## AsO8VY2 in I-4m2
PET-OMAD-S (machine-learned potential) results
G_H: 53.41 GPa
isotropic Young's modulus in the Voigt–Reuss–Hill (VRH) scheme: 141.3 GPa
highest Γ-point phonon frequency of the simulation cell: 882.0 cm⁻¹
E_mix (ref. YVO4 and YAsO4, both I41/amd): -1.309 meV/atom
Poisson's ratio from the Hill-averaged bulk and shear moduli: 0.323
polycrystalline longitudinal sound velocity: 6.711 km/s

## O2SrV in C2/m
PET-OMat-S (machine-learned potential) results
remark: doubtful
G_H: 72.66 GPa
isotropic Young's modulus in the Voigt–Reuss–Hill (VRH) scheme: 178.8 GPa
Poisson's ratio from the Hill-averaged bulk and shear moduli: 0.230
polycrystalline longitudinal sound velocity: 6.307 km/s
speed of sound (shear waves, polycrystal): 3.734 km/s
Θ_D (elastic): 516.0 K

## Mg3O2Se in Cc
PBE0 results
G_H: 28.10 GPa
isotropic Young's modulus in the Voigt–Reuss–Hill (VRH) scheme: 76.03 GPa
highest Γ-point phonon frequency of the simulation cell: 545.6 cm⁻¹
Poisson's ratio from the Hill-averaged bulk and shear moduli: 0.353
polycrystalline longitudinal sound velocity: 6.114 km/s
speed of sound (shear waves, polycrystal): 2.914 km/s

## Cd3Mg3S4Se2 in P3m1
MACE-MPA-0 (machine-learned potential) results
G_H: 15.45 GPa
isotropic Young's modulus in the Voigt–Reuss–Hill (VRH) scheme: 41.86 GPa
stiffness matrix element C11: 70.44 GPa
stiffness matrix element C12: 42.63 GPa
stiffness matrix element C13: 31.85 GPa
stiffness matrix element C33: 77.39 GPa

## Br3Cs2CuFr2 in Cmmm
BLYP+SOC results
G_H: 4.23 GPa
isotropic Young's modulus in the Voigt–Reuss–Hill (VRH) scheme: 10.66 GPa
highest Γ-point phonon frequency of the simulation cell: 71.71 cm⁻¹
E_mix (ref. Fr4CuBr3 and Cs4CuBr3, both Cmmm): 0.055 meV/atom
Poisson's ratio from the Hill-averaged bulk and shear moduli: 0.259
polycrystalline longitudinal sound velocity: 1.866 km/s

## CdSe3TeZn3 in R3m
Stillinger-Weber (force field) results
G_H: 30.66 GPa
isotropic Young's modulus in the Voigt–Reuss–Hill (VRH) scheme: 79.51 GPa
stiffness matrix element C11: 106.8 GPa
stiffness matrix element C12: 43.38 GPa
stiffness matrix element C13: 42.45 GPa
stiffness matrix element C33: 117.0 GPa

## HfNb3Sn2 in Amm2
MACE-MPA-0 (machine-learned potential) results
G_H: 60.37 GPa
isotropic Young's modulus in the Voigt–Reuss–Hill (VRH) scheme: 159.3 GPa
highest Γ-point phonon frequency of the simulation cell: 169.0 cm⁻¹
E_mix (ref. Nb2Sn and Hf2Sn, both I4/mmm): -10.83 meV/atom
Poisson's ratio from the Hill-averaged bulk and shear moduli: 0.319
polycrystalline longitudinal sound velocity: 4.844 km/s

## Au2KRbSe2 in P-3m1
optPBE-vdW results
G_H: 13.34 GPa
isotropic Young's modulus in the Voigt–Reuss–Hill (VRH) scheme: 35.22 GPa
stiffness matrix element C11: 72.99 GPa
stiffness matrix element C12: 51.76 GPa
stiffness matrix element C13: 12.80 GPa
stiffness matrix element C33: 35.02 GPa

## AgAl2V in P4/mmm
PET-OMAD-S (machine-learned potential) results
G_H: 41.07 GPa
isotropic Young's modulus in the Voigt–Reuss–Hill (VRH) scheme: 111.2 GPa
stiffness matrix element C11: 235.2 GPa
stiffness matrix element C12: 57.04 GPa
stiffness matrix element C13: 106.7 GPa
stiffness matrix element C33: 144.8 GPa

## Rb3SbF6 in R3
GGA-PBEsol results
G_H: 7.87 GPa
isotropic Young's modulus in the Voigt–Reuss–Hill (VRH) scheme: 21.00 GPa
stiffness matrix element C11: 44.06 GPa
stiffness matrix element C12: 26.72 GPa
stiffness matrix element C13: 12.79 GPa
stiffness matrix element C33: 20.73 GPa

## SnGe2Br6 in C2/m
rVV10 results
G_H: 8.32 GPa
isotropic Young's modulus in the Voigt–Reuss–Hill (VRH) scheme: 21.89 GPa
Poisson's ratio from the Hill-averaged bulk and shear moduli: 0.316

## In3Ga2AlN6 in P3m1
PET-MAD-S 1.6 (machine-learned potential) results
G_H: 74.46 GPa
isotropic Young's modulus in the Voigt–Reuss–Hill (VRH) scheme: 194.1 GPa
stiffness matrix element C11: 267.9 GPa
stiffness matrix element C12: 114.5 GPa
stiffness matrix element C13: 99.59 GPa
stiffness matrix element C33: 318.9 GPa

## AgAuGeTe4Zn in I-4
PET-MAD-S 1.6 (machine-learned potential) results
G_H: 16.87 GPa
isotropic Young's modulus in the Voigt–Reuss–Hill (VRH) scheme: 45.23 GPa
stiffness matrix element C11: 63.20 GPa
stiffness matrix element C12: 42.45 GPa
stiffness matrix element C13: 39.98 GPa
stiffness matrix element C33: 56.54 GPa

## Sr3Sc4O9 in R3
rigid-ion Morse (force field) results
remark: doubtful
G_H: 61.72 GPa
isotropic Young's modulus in the Voigt–Reuss–Hill (VRH) scheme: 160.1 GPa
stiffness matrix element C11: 228.1 GPa
stiffness matrix element C12: 99.65 GPa
stiffness matrix element C13: 67.26 GPa
stiffness matrix element C33: 260.6 GPa

## C5Mo2W2Zr in P3m1
MACE-MPA-0 (machine-learned potential) results
G_H: 145.6 GPa
isotropic Young's modulus in the Voigt–Reuss–Hill (VRH) scheme: 385.5 GPa
stiffness matrix element C11: 590.8 GPa
stiffness matrix element C12: 238.3 GPa
stiffness matrix element C13: 241.8 GPa
stiffness matrix element C33: 652.1 GPa

## CsCuSe2Zn in Cmme
PET-OMat-S (machine-learned potential) results
G_H: 8.30 GPa
isotropic Young's modulus in the Voigt–Reuss–Hill (VRH) scheme: 21.55 GPa
Poisson's ratio from the Hill-averaged bulk and shear moduli: 0.298
polycrystalline longitudinal sound velocity: 2.439 km/s
speed of sound (shear waves, polycrystal): 1.308 km/s
Θ_D (elastic): 142.0 K

## CGeNbTi in P-6m2
PET-OMat-S (machine-learned potential) results
G_H: 105.4 GPa
isotropic Young's modulus in the Voigt–Reuss–Hill (VRH) scheme: 262.9 GPa
stiffness matrix element C11: 288.6 GPa
stiffness matrix element C12: 107.7 GPa
stiffness matrix element C13: 115.3 GPa
stiffness matrix element C33: 306.4 GPa

## In3GaAlAs5 in Imm2
GGA-PBEsol results
G_H: 30.99 GPa
isotropic Young's modulus in the Voigt–Reuss–Hill (VRH) scheme: 79.46 GPa
Poisson's ratio from the Hill-averaged bulk and shear moduli: 0.282
calculated Vickers hardness (empirical relation): 4.680 GPa
polycrystalline longitudinal sound velocity: 4.416 km/s
speed of sound (shear waves, polycrystal): 2.433 km/s

## AgCu2Hf3 in P4/mmm
SevenNet-l3i5 (machine-learned potential) results
G_H: 28.22 GPa
isotropic Young's modulus in the Voigt–Reuss–Hill (VRH) scheme: 78.58 GPa
stiffness matrix element C11: 145.9 GPa
stiffness matrix element C12: 98.88 GPa
stiffness matrix element C13: 117.2 GPa
stiffness matrix element C33: 140.3 GPa

## AlInO3 in R32
PET-MAD-S 1.6+D3(BJ) (machine-learned potential) results
G_H: 100.3 GPa
isotropic Young's modulus in the Voigt–Reuss–Hill (VRH) scheme: 259.8 GPa
stiffness matrix element C11: 382.2 GPa
stiffness matrix element C12: 175.7 GPa
stiffness matrix element C13: 123.3 GPa
stiffness matrix element C33: 314.9 GPa

## BaSiSnSrZn2 in P3m1
PET-MAD-S 1.6 (machine-learned potential) results
G_H: 33.97 GPa
isotropic Young's modulus in the Voigt–Reuss–Hill (VRH) scheme: 81.78 GPa
stiffness matrix element C11: 105.5 GPa
stiffness matrix element C12: 23.34 GPa
stiffness matrix element C13: 24.47 GPa
stiffness matrix element C33: 66.97 GPa

## BaS3Sn in C2/m
GGA-PBEsol results
G_H: 17.87 GPa
isotropic Young's modulus in the Voigt–Reuss–Hill (VRH) scheme: 46.88 GPa
Poisson's ratio from the Hill-averaged bulk and shear moduli: 0.312
polycrystalline longitudinal sound velocity: 3.745 km/s
speed of sound (shear waves, polycrystal): 1.958 km/s

## AlAs4AuGa2 in I-42m
GFN1-xTB (tight binding) results
G_H: 14.47 GPa
isotropic Young's modulus in the Voigt–Reuss–Hill (VRH) scheme: 40.14 GPa
stiffness matrix element C11: 68.31 GPa
stiffness matrix element C12: 54.03 GPa
stiffness matrix element C13: 53.29 GPa
stiffness matrix element C33: 77.53 GPa

## Cu2CaGeSe4 in I-42m
PET-MAD-S 1.6 (machine-learned potential) results
G_H: 13.36 GPa
isotropic Young's modulus in the Voigt–Reuss–Hill (VRH) scheme: 36.94 GPa
stiffness matrix element C11: 83.35 GPa
stiffness matrix element C12: 58.80 GPa
stiffness matrix element C13: 47.55 GPa
stiffness matrix element C33: 47.01 GPa

## NiPdZn2 in P4/mmm
GGA-PBEsol results
G_H: 70.26 GPa
isotropic Young's modulus in the Voigt–Reuss–Hill (VRH) scheme: 185.1 GPa
stiffness matrix element C11: 244.1 GPa
stiffness matrix element C12: 115.0 GPa
stiffness matrix element C13: 146.5 GPa
stiffness matrix element C33: 212.1 GPa

## Al5Ni4Pt in P4/mmm
MACE-MPA-0 (machine-learned potential) results
G_H: 61.16 GPa
isotropic Young's modulus in the Voigt–Reuss–Hill (VRH) scheme: 164.6 GPa
stiffness matrix element C11: 221.2 GPa
stiffness matrix element C12: 150.3 GPa
stiffness matrix element C13: 163.4 GPa
stiffness matrix element C33: 206.7 GPa
measured: Al5Ni4Pt (alloy, Pm-3m): Young's modulus = 184 GPa (scanning acoustic microscopy and depth-sensing indentation)

## PSeV in Immm
r²SCAN results
remark: doubtful
G_H: 85.67 GPa
isotropic Young's modulus in the Voigt–Reuss–Hill (VRH) scheme: 207.9 GPa
Poisson's ratio from the Hill-averaged bulk and shear moduli: 0.214
polycrystalline longitudinal sound velocity: 6.401 km/s
speed of sound (shear waves, polycrystal): 3.863 km/s
Θ_D (elastic): 509.9 K

## CMgTi3 in Pm-3m
PET-OMAD-S (machine-learned potential) results
G_H: 83.72 GPa
isotropic Young's modulus in the Voigt–Reuss–Hill (VRH) scheme: 208.9 GPa
stiffness matrix element C11: 269.2 GPa
stiffness matrix element C12: 72.13 GPa
stiffness matrix element C44: 75.07 GPa
Poisson's ratio from the Hill-averaged bulk and shear moduli: 0.247

## Ca4MgAg in P4/mmm
MACE-MPA-0 (machine-learned potential) results
G_H: 12.92 GPa
isotropic Young's modulus in the Voigt–Reuss–Hill (VRH) scheme: 32.41 GPa
stiffness matrix element C11: 40.41 GPa
stiffness matrix element C12: 9.84 GPa
stiffness matrix element C13: 17.19 GPa
stiffness matrix element C33: 28.85 GPa

## IrLa6O12 in R-3
GGA-PBEsol results
G_H: 52.23 GPa
isotropic Young's modulus in the Voigt–Reuss–Hill (VRH) scheme: 138.4 GPa
stiffness matrix element C11: 200.8 GPa
stiffness matrix element C12: 105.2 GPa
stiffness matrix element C13: 90.59 GPa
stiffness matrix element C33: 210.5 GPa

## As7B4Ga3 in R3m
GGA-PBEsol results
G_H: 66.71 GPa
isotropic Young's modulus in the Voigt–Reuss–Hill (VRH) scheme: 162.7 GPa
stiffness matrix element C11: 183.2 GPa
stiffness matrix element C12: 46.65 GPa
stiffness matrix element C13: 43.51 GPa

## Al3Co2Mo in P4/mmm
PET-OMAD-S (machine-learned potential) results
G_H: 80.55 GPa
isotropic Young's modulus in the Voigt–Reuss–Hill (VRH) scheme: 210.1 GPa
stiffness matrix element C11: 275.0 GPa
stiffness matrix element C12: 119.5 GPa
stiffness matrix element C13: 157.7 GPa
stiffness matrix element C33: 198.2 GPa